compound, symmetry, system, measured, method, remark, mean electron effective mass [electron masses]
tetragonal CuGaSeS, P-4, 2 + 2 superlattice, -, DFT (PBE), -, 0.06
orthorhombic Ag2YInTe4, P2221, 2 + 2 superlattice, -, DFT-LDA, -, 0.15
tetragonal SrZnF4, P4/mmm, -, -, DFT (PBEsol), -, 0.48
AlGaP2, P-4m2, 1 + 1 superlattice, -, DFT (PBE), doubtful, 0.43
trigonal NaBiTeSe, P3m1, 1 + 1 superlattice, -, DFT (PBEsol), -, 0.53
CdMg3Se2S2, Pm, 2 + 2 superlattice, -, DFT (PBEsol), -, 0.19
monoclinic yttrium niobate (YNbO4), P21, -, -, PW91, -, 2.00
tetragonal HfSnGeSiO8, I-4, 1 + 1 superlattice, -, RPBE, -, 0.38
trigonal ScInB2N4, P3m1, 1 + 1 superlattice, -, DFT (PBEsol), -, 0.39
orthorhombic BaSrZrTiO6, Pmm2, 2 + 2 superlattice, -, DFT (r2SCAN), doubtful, 2.06
monoclinic SiGeN2O, Cm, 1 + 1 superlattice, -, DFT (r2SCAN), -, 0.45
tetragonal MgSc2O4, I4/mmm, -, -, DFT (PBEsol), -, 0.80
HfSnO4, P21/c, -, -, PW91, -, 0.37
trigonal RbAu3PBr, P3m1, -, -, AM05, doubtful: the gap is so narrow that the bands may be inverted, 0.16
cubic perovskite MgRbF3, Pm-3m, -, -, DFT (PBE), -, 0.48
tetragonal BaO2, I4/mmm, -, -, PW91, -, 0.58
hexagonal WMoSe2S2, P-6m2, 4 + 4 superlattice, -, DFT (PBE), -, 0.60
orthorhombic Sc2TaNbO8, Cmmm, 1 + 1 superlattice, -, DFT (PBE), -, 0.94
trigonal ordered Al0.5Ga0.5As, P3m1, 3 + 3 superlattice, -, DFT (PBEsol), -, 0.09
defect chalcopyrite cadmium thiogallate, I-4, -, "electron mass = 0.21 m_e (single crystal, along c, 10 K, analysis of measured exciton spectra)", DFT (PBEsol), -, 0.20
PbBr2, P42/mnm, -, -, LDA (VWN), doubtful, 0.48
rhombohedral B4AsPSb2, R3m, 2 + 2 superlattice, -, DFT (PBEsol), -, 0.32
trigonal HfGeSi4C6, P3m1, 1 + 1 superlattice, -, DFT (PBEsol), -, 0.90
tetragonal Sr2MgZnF8, P4/mmm, 1 + 1 superlattice, -, PBEsol+D3(BJ), -, 0.57
trigonal ZrSnS4, P3m1, -, -, PBE+D3(BJ), -, 0.56